First-principles data

compound & symmetry & system & functional & remark & result & measured \\
\hline
CuPt-ordered In$_{0.5}$Al$_{0.5}$P & - & - & GGA-PBEsol & doubtful: it includes the strain energy of another functional's geometry & E$_{f}$ -0.36 eV/atom & - \\
TiSi & Cmmm & (010)-oriented surface, 12.3 Å thick film & LDA & doubtful: it includes the strain energy of another functional's geometry & specific surface energy 1.56 J/m^2 & - \\
SrAg$_{2}$As$_{2}$ & I4/mmm & - & AM05 & - & density of states within about 0.4 eV of the Fermi energy 0.347 states/eV per atom & - \\
ordered Zr$_{0.5}$Ti$_{0.5}$N & R$\bar{3}$m & (11$\bar{2}$0)-oriented surface, 9.3 Å thick film & GGA-PBEsol & doubtful & density of states within about 0.2 eV of the Fermi energy 0.348 states/eV per atom & - \\
LuNi$_{2}$B$_{2}$C & I4/mmm & (100)-oriented surface, 6.9 Å thick film & GGA-PBE & - & specific surface energy 2.23 J/m^2 & - \\
Bi2V2O7Cl & P1 & close pair & r2SCAN+rVV10 & doubtful: it includes the strain energy of another functional's geometry & pair association energy (negative favors association) -0.228 eV & - \\
cubic Ag2O & Pn-3m & - & GGA-PBE & - & volume 18.7 Å³ per atom & volume = 17.50 Å³/atom (diffraction) \\
SnSiS2Se2 & C2 & Cl substituting for Se, 10% Cl & GGA-PBEsol & - & net μ$_{spin}$ per cell 1 Bohr magnetons; max. atomic spin moment m$_{s}$ 0.144 Bohr magnetons & - \\